DFT results

BN (F-43m) by GGA-PBEsol => G_Hill 389.7 GPa, Hill Young's modulus E_H 875.2 GPa, elastic stiffness c11 792.8 GPa, elastic stiffness c12 183.9 GPa, elastic stiffness c44 459.7 GPa [experiment: shear modulus = 405 GPa (cubic, polycrystal, 298 K), Young's modulus = 850 GPa (cubic, polycrystal, bulk, 100 nm indent depth, nanoindentation), C11 = 820 GPa, C12 = 190 GPa, C44 = 480 GPa]
cubic dirubidium selenide by GGA-PBEsol => G_Hill 7.06 GPa, Hill Young's modulus E_H 18.41 GPa, elastic stiffness c11 26.92 GPa, elastic stiffness c12 9.96 GPa, elastic stiffness c44 6.25 GPa
rock-salt LiCl (Fm-3m) by GGA-PBEsol => G_Hill 23.99 GPa, Hill Young's modulus E_H 58.70 GPa, elastic stiffness c11 64.36 GPa, elastic stiffness c12 20.88 GPa, elastic stiffness c44 25.62 GPa [experiment: shear modulus = 19.23 GPa (rock salt, 295 K, Hill average of measured single-crystal constants, ultrasonic pulse), Young's modulus = 47.97 GPa (NaCl structure, polycrystal, 298 K, Voigt-Reuss-Hill average of single-crystal constants, from single-crystal elastic constants), C11 = 49.27 GPa (single crystal, 295 K), C12 = 23.1 GPa (single crystal, 295 K), C44 = 24.9 GPa (300 K)]
rock-salt YBi (Fm-3m) by GGA-PBEsol => G_Hill 34.08 GPa, Hill Young's modulus E_H 85.83 GPa, elastic stiffness c11 146.4 GPa, elastic stiffness c12 15.96 GPa, elastic stiffness c44 21.38 GPa, highest Γ-point phonon frequency of the simulation cell 152.3 1/cm
antifluorite dimagnesium germanide (Fm3̄m, no. 225) by GGA-PBEsol => G_Hill 43.36 GPa, Hill Young's modulus E_H 102.2 GPa, elastic stiffness c11 112.3 GPa, elastic stiffness c12 23.23 GPa, elastic stiffness c44 42.58 GPa, polycrystalline Poisson's ratio ν (Hill average) 0.178 [experiment: shear modulus = 46.8 GPa (Voigt average from measured stiffnesses), C11 = 118 GPa (single crystal, 298 K, adiabatic), C12 = 23 GPa, C44 = 46.5 GPa (sound velocities)]
ordered Zn₀.₂₅Cd₀.₇₅Te (P4̄3m, no. 215) by PET-OMAD-S (machine-learned potential) => G_Hill 16.09 GPa, Hill Young's modulus E_H 42.83 GPa, highest Γ-point phonon frequency of the simulation cell 168.3 1/cm, formation energy referenced to the F4̄3m phases of CdTe and ZnTe 6.550 meV atom⁻¹, polycrystalline Poisson's ratio ν (Hill average) 0.331, longitudinal acoustic velocity (polycrystalline average) 3.310 km s⁻¹
YRu₃B₂ (P6/mmm, no. 191) by PET-OMAD-S (machine-learned potential) => G_Hill 97.38 GPa, Hill Young's modulus E_H 255.4 GPa, elastic stiffness c11 345.5 GPa, elastic stiffness c12 191.1 GPa, elastic stiffness c13 144.7 GPa, elastic stiffness c33 381.1 GPa
CsCl-type ScCu by PET-OMAD-S (machine-learned potential) => G_Hill 40.73 GPa, Hill Young's modulus E_H 106.2 GPa, elastic stiffness c11 126.0 GPa, elastic stiffness c12 72.51 GPa, elastic stiffness c44 53.98 GPa, polycrystalline Poisson's ratio ν (Hill average) 0.304
rock-salt strontia by DFT-LDA => G_Hill 64.16 GPa, Hill Young's modulus E_H 159.9 GPa, elastic stiffness c11 209.9 GPa, elastic stiffness c12 52.26 GPa, elastic stiffness c44 55.90 GPa [experiment: shear modulus = 58.7 GPa, Young's modulus = 143 GPa (cubic, 293 K, polycrystal average from single-crystal data), C11 = 170 GPa (298 K), C12 = 45 GPa (ultrasonic pulse-echo), C44 = 59 GPa (cubic, single crystal, 300 K)]
ordered Sc₀.₅In₀.₅N (I4̄2d, no. 122) by PET-OMat-S (machine-learned potential) => G_Hill 45.40 GPa, Hill Young's modulus E_H 121.5 GPa, elastic stiffness c11 162.4 GPa, elastic stiffness c12 103.8 GPa, elastic stiffness c13 108.2 GPa, elastic stiffness c33 164.6 GPa
ordered Cd₀.₅Hg₀.₅Te (P3m1, no. 156) by GGA-PBEsol => G_Hill 13.29 GPa, Hill Young's modulus E_H 36.04 GPa, elastic stiffness c11 60.63 GPa, elastic stiffness c12 35.41 GPa, elastic stiffness c13 28.03 GPa, elastic stiffness c33 70.81 GPa
ordered Mg₀.₅Zn₀.₅O (P3m1, no. 156), -0.75% biaxial strain in the (0001) plane by GGA-PBEsol => G_Hill 42.27 GPa, Hill Young's modulus E_H 115.0 GPa, elastic stiffness c11 201.3 GPa, elastic stiffness c12 117.5 GPa, elastic stiffness c13 102.0 GPa
Mo₃Ni (Pm3̄m, no. 221) by PET-OMAD-S (machine-learned potential) => G_Hill 61.08 GPa, Hill Young's modulus E_H 169.7 GPa, elastic stiffness c11 276.4 GPa, elastic stiffness c12 245.5 GPa, elastic stiffness c44 138.2 GPa, polycrystalline Poisson's ratio ν (Hill average) 0.389
NiGa (R3̄m, no. 166) by PET-OMAD-S (machine-learned potential) => G_Hill 28.45 GPa, Hill Young's modulus E_H 80.35 GPa, elastic stiffness c11 155.9 GPa, elastic stiffness c12 151.1 GPa, elastic stiffness c44 83.49 GPa, highest Γ-point phonon frequency of the simulation cell 217.6 1/cm
α-magnesium metal by GGA-PBEsol (remark: doubtful) => G_Hill 21.11 GPa, Hill Young's modulus E_H 53.42 GPa, elastic stiffness c11 65.63 GPa, elastic stiffness c12 25.50 GPa, elastic stiffness c33 62.23 GPa, elastic stiffness c44 22.93 GPa [experiment: shear modulus = 17 GPa (298 K, annealed), Young's modulus = 45 GPa (soft), C11 = 59.3 GPa (hexagonal, single crystal, 298 K), C12 = 25.6 GPa (single crystal, 298 K, adiabatic, ultrasonic pulse), C33 = 61.7 GPa (experimental value quoted from the AIP Handbook), C44 = 16.4 GPa (hcp, single crystal, 300 K)]
LiAlTe₂ (lithium aluminum ditelluride) (I4̄2d, no. 122) by GGA-PBEsol => G_Hill 12.30 GPa, Hill Young's modulus E_H 32.45 GPa, elastic stiffness c11 41.37 GPa, elastic stiffness c12 20.25 GPa, elastic stiffness c13 26.37 GPa
Cd₃SnSe₄ (P4/mmm, no. 123) by PET-OMAD-S (machine-learned potential) => G_Hill 27.42 GPa, Hill Young's modulus E_H 71.95 GPa, elastic stiffness c11 96.62 GPa, elastic stiffness c12 56.75 GPa, elastic stiffness c13 35.83 GPa, elastic stiffness c33 123.5 GPa
Nb₂WCN₂ (P3m1, no. 156) by PET-MAD-S 1.6 (machine-learned potential) => G_Hill 200.2 GPa, Hill Young's modulus E_H 484.7 GPa, elastic stiffness c11 510.8 GPa, elastic stiffness c12 164.4 GPa, elastic stiffness c13 121.4 GPa, elastic stiffness c33 684.8 GPa
WIrGe₂ (Fm3̄m, no. 225) by PET-MAD-S 1.6 (machine-learned potential) => G_Hill 57.79 GPa, Hill Young's modulus E_H 159.5 GPa, elastic stiffness c11 346.1 GPa, elastic stiffness c12 158.8 GPa, elastic stiffness c44 41.40 GPa, polycrystalline Poisson's ratio ν (Hill average) 0.380
HfTiC2 (P4/mmm) by PET-OMAD-S (machine-learned potential) => G_Hill 159.8 GPa, Hill Young's modulus E_H 394.8 GPa, highest Γ-point phonon frequency of the simulation cell 646.6 1/cm, formation energy referenced to the Fm3̄m phases of TiC and HfC 64.72 meV atom⁻¹, polycrystalline Poisson's ratio ν (Hill average) 0.235, longitudinal acoustic velocity (polycrystalline average) 7.044 km s⁻¹
ordered Cd₀.₅Zn₀.₅Te (R3m, no. 160) by GGA-PBEsol => G_Hill 17.88 GPa, Hill Young's modulus E_H 47.32 GPa, elastic stiffness c11 70.86 GPa, elastic stiffness c12 31.52 GPa, elastic stiffness c13 29.28 GPa
K4ClF3 (Pm-3m) by GGA-PBEsol => G_Hill 14.55 GPa, Hill Young's modulus E_H 36.91 GPa, highest Γ-point phonon frequency of the simulation cell 281.9 1/cm, formation energy referenced to the Fm3̄m phases of KCl and KF 97.44 meV atom⁻¹, polycrystalline Poisson's ratio ν (Hill average) 0.268, longitudinal acoustic velocity (polycrystalline average) 4.457 km s⁻¹
WMoRhAl₅ (P4/mmm, no. 123) by PET-OMat-S (machine-learned potential) => G_Hill 65.78 GPa, Hill Young's modulus E_H 172.9 GPa, elastic stiffness c11 214.3 GPa, elastic stiffness c12 153.8 GPa, elastic stiffness c13 94.76 GPa, elastic stiffness c33 283.4 GPa
InBN₂ (P4̄m2, no. 115), +1% biaxial strain in the (001) plane by GGA-PBEsol => G_Hill 112.1 GPa, Hill Young's modulus E_H 285.4 GPa, elastic stiffness c11 374.5 GPa, elastic stiffness c12 71.52 GPa, elastic stiffness c13 151.1 GPa